compound; space group; system; functional; remark; result; lab value
La2GaAlO6; R-3; -; PBE0; -; volume 11 Å³/atom; -
Cu8Cd15BeIn8S32; P-4; -; r2SCANh; -; magnetic moment 0.0 μB/atom; -
(102)-oriented WIr surface; Pnma; -; r²SCAN; -; work function 4.8 eV; -
KAgS; Cmcm; -; r2SCAN+rVV10; -; bulk modulus 24 GPa; -
BiCrO3; Pnma; -; r2SCAN+U; -; "largest atomic moment 2.41 μB; magnetisation 0.00 T; lead of parallel spins over the best other order -29.8 meV per magnetic atom"; "BiCrO3 (C2/c): saturation moment per atom = 0.01 μB (in a saturating field, approximate weak net moment of antiferromagnet, below 120 K); BiCrO3 (monoclinic distorted perovskite, C2/c): ordered moment = 2.55 μB (powder, for Cr, neutron diffraction)"
(0001)-oriented LiZr2O2 surface; R-3m; -; r²SCAN; -; surface energy 0.6 J/m2; -
CaTi2O5; Cmmm; -; HSE; -; formation energy -3.1 eV/atom; -
Cu17Au5Bi2; I4/mmm; -; r²SCAN; -; "shear modulus 32 GPa; Young's modulus 86 GPa"; -
Ta11Pd20Hg8; Cm; -; r2SCAN+rVV10; -; magnetic moment 0.0 μB/atom; -
Ba2InN; Cmcm; -; r2SCAN+rVV10; -; magnetic moment 0.0 μB/atom; -
nickel(II) aluminate (NiAl2O4); Imma; -; r²SCAN; -; volume 9 Å³/atom; -
K4PbF6; R-3c; -; r2SCAN+rVV10; -; volume 19 Å³/atom; -
ordered Ga0.5Al0.5N; R3m; -; HSE; -; formation energy -1.0 eV/atom; -
K3CuS2; R-3c; -; HSE; -; theoretical least direct gap 3.47 eV; -
BeSi2CN2; Cm; -; HSE; -; theoretical band gap 3.7 eV; -
Na2HfO3; C2/m; (10-1) surface; r²SCAN; -; ionization potential 5.2 eV; -
In2Si5N8; Pmn2_1; -; HSE; -; theoretical band gap 0.5 eV; -
LiCaMg4Cr4Si5O20(AsO4); C2; -; r2SCAN+U; -; "density 3.91 g/cm³; energy above competing phases 49 meV/atom"; -
MgAl3PTe4; P1; -; evGW0 from r2SCAN; -; least direct gap by evGW0 3.37 eV; -
Na2PdSe2; Immm; (110) surface; r2SCAN+rVV10; -; ionization potential 4.5 eV; -
Co7MnAu8O16; C2/m; -; r2SCAN+U; the magnetic order is undecided; "largest atomic moment 3.42 μB; magnetisation 0.13 T; size of the spin polarisation at Fermi level 100 %; lead of parallel spins over the best other order 2 meV per magnetic atom"; -
Sr2CaTi3Si3; P6_3/mcm; -; r²SCAN; -; formation energy -0.1 eV/atom; -
(112)-oriented CuAlSnS4 surface; I-4; -; r²SCAN; -; surface energy 0.6 J/m2; -
NaLiBi2Se4; R-3m; -; HSE; -; theoretical band gap 1.6 eV; -
(100)-oriented Mg2PN3 surface; Cmc2_1; -; r2SCAN+rVV10; about 1.2 eV more on a face of like energy; "semilocal ionisation energy 3.82 eV; semilocal electron affinity -0.47 eV"; -
scheelite-type europium(II) tungstate; -; -; r²SCAN; -; "shear modulus 37 GPa; Young's modulus 95 GPa"; -
ScSb2; P4/nmm; -; r2SCAN+rVV10; -; volume 26 Å³/atom; -
CaSnN2; Pna2_1; -; HSE; -; theoretical band gap 2.5 eV; CaSnN2 (R-3m): band gap = 2.3 eV (UV-vis diffuse reflectance)
Mg4CdTe5; P3m1; (01-11) surface; r2SCAN+rVV10; perhaps lowered by a distortion; surface energy 0.5 J/m2; -
(110)-oriented LaIrO5 surface; P-1; -; r²SCAN; -; adsorption energy of whole H2 in r2SCAN -0.11 eV; -
Zr3Ti6SbO20; P1; -; r²SCAN; -; formation energy -3.2 eV/atom; -
Ti3Nb2N6; Cmmm; -; r²SCAN; -; formation energy -1.6 eV/atom; -